First-principles data

compound, symmetry, case, method, remark, result, expt.
monoclinic Mo4S5SeTe2, Cm, "two-dimensional (2D) nanosheet, 1 monolayer", DFT (LDA), -, calculated energy band gap 1.44 eV, -
Cs2YAgF6, Fm-3m, "(110) surface, 13.3 Å film", DFT-PBE, -, surface energy per unit area 0.23 J m-2, -
trigonal PtSeTe, P3m1, "neutral Te_Pt, 27-atom cell, chemical potentials of the pure elements", DFT-r2SCAN, doubtful: it includes the strain energy of another functional's geometry, E_form 2.03 eV, -
monoclinic Ga2InP2As, Cm, "neutral Ga_In, 30-atom cell, chemical potentials of the pure elements", DFT-PBEsol, -, E_form -0.33 eV, -
Bi3SbSeSTe4, -, "neutral Sb_Bi (next to 1 Se and 5 Te) in a sheet, 20-atom cell, chemical potentials of the pure elements", DFT-PBE, -, E_form 0.24 eV, -
monoclinic CoPtNi, P2/m, -, PET-OMat-S (machine-learned potential), -, ΔEf -0.07 eV per atom, -
GaAlO3, R-3, "(0001) surface, 17.7 Å film", PW91, -, ionization energy 6.66 eV, -
trigonal InGaAlSb3, P3m1, -, revPBE, -, calculated HOMO-LUMO gap 0.000 eV, -
stishovite (SiO2), P42/mnm, "(110) face, 9.0 Å slab", PBE+D3(BJ), -, calculated direct band gap 3.513 eV, "bulk SiO2 (P42/mnm): optical gap 8.75 eV (single crystal, 290 K, optical absorption threshold)"
ordered MoSe1.5S0.5, -, two-dimensional (2D) nanosheet, SevenNet-l3i5 (machine-learned potential), doubtful: the cell and its end members may not have kept one structure, mixing energy relative to isostructural MoS2 and MoSe2 sheets 8.648 meV per atom, -
orthorhombic ZrPtSi (001), Pnma, 3.8 Å slab, PW91, doubtful: it includes the strain energy of another functional's geometry, surface energy per unit area 2.17 J m-2, -
trigonal Au2Cu (0001), P-3m1, 13.4 Å slab, DFT-PBE, -, surface energy per unit area 0.59 J m-2, -
tetragonal ordered Cd0.5Hg0.5Te, P-4m2, -, DFT-PBEsol, -, alloy formation enthalpy from the F-43m parent compounds HgTe and CdTe 4.658 meV per atom, -
orthorhombic BC2N, P2221, "neutral N_i, -0.8% biaxial strain in the (010) plane, 64-atom supercell", DFT-r2SCAN, -, calculated largest energy gap near the Fermi level 1.990 eV; calculated HOMO-LUMO gap 1.990 eV, undoped BC2N (phase not stated): band gap 2.0 eV
trigonal InGaAlAs3 (11-20), P3m1, 8.3 Å slab, PBE+D3(BJ), -, calculated energy band gap 1.17 eV, -
orthorhombic AuCuIn (001), Cmcm, 11.3 Å slab, PBE+D3(BJ), -, calculated energy band gap 0.00 eV, -
Y2Sc3N5, R-3m, "neutral Y vacancy, 30-atom cell", DFT-PBEsol, -, average displacement of first-nearest-neighbor atoms away from the defect site 0.169 angstrom; maximum host-atom displacement Δr_max 0.175 angstrom, -
orthorhombic IrCuGe2, Pnnm, -, DFT-PBEsol, -, unit-cell parameter a 5.058 angstrom; b 6.566 angstrom; lattice parameter c 3.757 angstrom; ρ 10.67 g/cm3; mean nearest-neighbour distance 2.503 angstrom; minimum nearest-neighbour distance 2.498 angstrom, -
orthorhombic Y3SbP2, Immm, -, DFT-PBEsol, -, ρ 5.165 g/cm3; mean nearest-neighbour distance 2.813 angstrom; unit-cell parameter a 4.042 angstrom; b 5.816 angstrom; lattice parameter c 12.32 angstrom; Sb–neighbour distance averaged over the 6 closest atoms 2.981 angstrom, -
cubic PdSe2 (100), Pa-3, 12.4 Å slab, DFT-r2SCAN, doubtful: it includes the strain energy of another functional's geometry, surface energy per unit area 0.30 J m-2, -
tetragonal HfSiO4 (100), I-4m2, 3.7 Å slab, DFT-PBE, -, ionization energy 7.36 eV, -
trigonal Zr2SSe2Te, P3m1, "Ta_Zr (6-fold site), substituted fraction x = 1/8", DFT-PBE, "doubtful: the moment doesn't fit the electron count, so bands are partly filled on this k-mesh", net spin magnetisation per cell 0.771 μ_B; maximum local spin moment 0.403 μ_B, -
C11b TaNi2 (110), -, 4.5 Å slab, DFT-PBE, -, calculated energy band gap 0.00 eV, -
cubic Laves phase NaPt2, -, -, rSCAN, doubtful, mean density of states in a window of roughly ±0.4 eV centred on EF 0.365 states/eV per atom, -
spinel CdIn2O4, Fd-3m, "neutral V_O, 28-atom cell, chemical potentials of the pure elements", RPBE, doubtful: it includes the strain energy of another functional's geometry, E_form 3.22 eV, -
trigonal CdZnSeTe (11-20), P3m1, 6.4 Å slab, HSE06@PBE, -, EA 3.45 eV, -
trigonal MnFe2Ni9 (0001), P-3m1, 18.2 Å slab, DFT-PBEsol, -, calculated energy band gap 0.00 eV, -
Si9C, R3m, "N substituting for C, 1 in 4", PET-MAD-S 1.6 (machine-learned potential), -, ΔE_sub -1.67 eV, -
rhombohedral Zr2GeSi3N8, R-3m, -, PET-OMat-S (machine-learned potential), -, elastic constant C44 62.50 GPa; ω_max(Γ) of the simulation cell 897.1 cm-1; alloy formation enthalpy from the R-3m parent compounds Ge3Si3N8 and Zr3Si3N8 51.91 meV per atom; Hill-averaged Poisson ratio 0.366; isotropic aggregate VP 7.926 km s⁻¹; shear sound speed (polycrystalline) 3.639 km s⁻¹, -
trigonal Sn4S4Te3Se, P3m1, "two-dimensional (2D) nanosheet, 2-layer slab", DFT-PBEsol, doubtful, electron work function 4.91 eV, -
Nb, -, "(001)-oriented film, roughly 12 Å in thickness, outermost Nb sites occupied by Fe", DFT-PBE, doubtful, net magnetic moment μ 0.57 μB per atom, -
W2S3Se, Pmn21, "sheet, 2 layers", DFT-HSE06, -, calculated energy band gap 1.79 eV, -